Simulation summary

GGA-PBEsol predicts that Cu2O [R-3m] (remark: without LO-TO splitting) has a highest phonon wavenumber at q = 0 (without LO–TO splitting) of 679 cm-1. As measured, Cu2O (Pn-3m) has a highest zone-centre phonon of 79 meV (Γ4- (Γ15-) mode). GGA-PBE gives ZrTiO4 [P2/c] (remark: without LO-TO splitting) a highest phonon wavenumber at q = 0 (without LO–TO splitting) of 780 cm-1. When ZrTiO4 (alloy, Pbcn) is measured, the highest zone-centre phonon is 799 cm⁻¹ (Raman spectroscopy).